{"formula": "manganese monogermanide", "sg": "P6/mmm, No. 191", "case": "ISPIN = 1", "xc": "HSE12s", "electronic DOS in a window of about ±0.4 eV centered on the Fermi energy [states/eV per atom]": 0.529, "E − E_FM (FM-initialized reference) [meV per Mn atom]": 2702}
{"formula": "Cd3Pb4S3Se4", "sg": "R3m", "xc": "r2SCAN", "unit cell dimension a [Å]": 4.143, "cell parameter along the c axis [Å]": 71.52, "D_calc [g/cm3]": 7.395, "average distance from each atom to its closest neighbor [Å]": 2.898}
{"formula": "NiVO4", "sg": "P2/c", "case": "on the lattice of FeVO4", "xc": "HSE06", "theoretical band-gap energy [eV]": 0.00}
{"formula": "La3NbO7", "sg": "Cmcm", "xc": "HSE06", "theoretical band-gap energy [eV]": 4.47, "expt.": "La3NbO7 (phase not stated): band gap 3.9 eV (powder)"}
{"formula": "MnAuNiAl", "sg": "Pmmm, No. 47", "xc": "HISS", "remark": "not the ground state; doubtful: it relaxed to a cell whose proportions differ from the given one's by over 8%", "magnetization M [Bohr magnetons per atom]": 1.27}
{"formula": "alpha-Fe2O3", "sg": "R-3c", "case": "at 2.5 GPa", "xc": "PBEsol", "electronic DOS in a window of about ±0.2 eV centered on the Fermi energy [states/eV per atom]": 0.781, "spin polarization ratio near the Fermi energy [%]": -98.94, "largest on-site spin moment [μB]": 0.937, "expt.": "Fe2O3 (α, corundum, R-3c) at ambient pressure: ordered moment 5 μB (for Fe, approximate, neutron diffraction)"}
{"formula": "Zr3Bi2As", "sg": "Cmcm, No. 63", "case": "lattice parameters set to Zr3Bi2Sb values", "xc": "r2SCAN", "Debye temperature derived from elastic moduli [K]": 275.6}
{"formula": "SnGeSe4", "sg": "P-42c, No. 112", "xc": "r2SCAN", "unit cell dimension a [Å]": 5.979, "cell parameter along the c axis [Å]": 9.900, "D_calc [g/cm3]": 4.761, "average distance from each atom to its closest neighbor [Å]": 2.402}
{"formula": "Sc6RuSe2", "sg": "P-62m, No. 189", "case": "at 12 GPa", "xc": "r2SCAN", "unit cell dimension a [Å]": 7.198, "cell parameter along the c axis [Å]": 3.595, "D_calc [g/cm3]": 5.444, "average distance from each atom to its closest neighbor [Å]": 2.689, "shortest Ru–neighbor distance in the first coordination shell [Å]": 2.555, "longest Ru–neighbour distance in the first coordination sphere [Å]": 2.555}
{"formula": "HfTi2N3", "sg": "C2/m, No. 12", "case": "(010)-plane biaxial strain: +1%, cell clamped out of plane", "xc": "r2SCAN", "average distance from each atom to its closest neighbor [Å]": 2.131, "shortest Ti–neighbor distance in the first coordination shell [Å]": 2.084, "longest Ti–neighbour distance in the first coordination sphere [Å]": 2.314}
{"formula": "VW4Ge3", "sg": "I4/mcm, No. 140", "xc": "PBEsol", "V/N [A^3/atom]": 14.6}
{"formula": "BaCu4As2", "sg": "R-3m, No. 166", "case": "ε_biax = +0.8% in the (0001) plane", "xc": "PET-OMat-S (machine-learned potential)", "V/N [A^3/atom]": 18.4, "expt.": "unstrained BaCu4As2 (R-3m): volume 18.09 Å³/atom (diffraction)"}
{"formula": "Mo2SSe3", "sg": "P3m1, No. 156", "xc": "r²SCAN+D3(BJ)", "enthalpy of formation [eV atom⁻¹]": -0.82}
{"formula": "RbVN2", "sg": "Fd-3m, No. 227", "xc": "PET-OMat-S+D3(BJ) (machine-learned potential)", "V/N [A^3/atom]": 17.7}
{"formula": "Cr2HgN", "sg": "Pmmn", "case": "on the lattice of Cr2AuN", "xc": "PBEsol+DMFT", "largest persistent d-electron local moment in the paramagnet [μB]": 0.816, "maximum equal-time d-shell moment [μB]": 2.238, "ratio of the quasiparticle effective mass to the band mass": 1.743}
{"formula": "Au2AlGaSSe3", "sg": "P1, No. 1", "case": "lattice parameters set to Ag2AlGaSSe3 values", "xc": "PBEsol", "Debye temperature derived from elastic moduli [K]": 172.7}
{"formula": "Pd4In3", "sg": "R-3", "case": "+1.5% uniaxial strain along [1-100]", "xc": "HSE06", "V/N [A^3/atom]": 17.2}
{"formula": "PdPt2Si4", "sg": "R-3m, No. 166", "xc": "LDA", "electronic DOS in a window of about ±0.2 eV centered on the Fermi energy [states/eV per atom]": 0.340}
{"formula": "rock-salt TiC", "sg": "Fm-3m", "case": "+1% uniaxial strain along [110]", "xc": "TM", "V/N [A^3/atom]": 10.2, "expt.": "unstrained TiC (Fm-3m): volume 10.13 Å³/atom (diffraction)"}
{"formula": "Sn2GeSeTe2", "sg": "P3m1, No. 156", "case": "ε_biax = -3% in the (0001) plane", "xc": "r2SCAN", "unit cell dimension a [Å]": 4.169, "cell parameter along the c axis [Å]": 23.27, "D_calc [g/cm3]": 6.108, "average distance from each atom to its closest neighbor [Å]": 2.862, "shortest Ge–neighbor distance in the first coordination shell [Å]": 2.814, "longest Ge–neighbour distance in the first coordination sphere [Å]": 3.246}
{"formula": "ZrTi5N8", "sg": "Cmmm, No. 65", "xc": "r2SCAN", "electronic DOS in a window of about ±0.4 eV centered on the Fermi energy [states/eV per atom]": 0.300}
{"formula": "barium indate", "sg": "Ima2, No. 46", "case": "under uniaxial strain of +2% in the [010] direction, other dimensions fixed", "xc": "PBEsol", "remark": "doubtful", "direction-averaged hole mass m_h (harmonic mean) [m₀]": 0.759}
{"formula": "PdSe", "sg": "R-3m", "xc": "LDA", "enthalpy of formation [eV atom⁻¹]": -0.25}
{"formula": "Sn2LaTaO6", "sg": "R-3, No. 148", "xc": "PBEsol", "V/N [A^3/atom]": 15.0}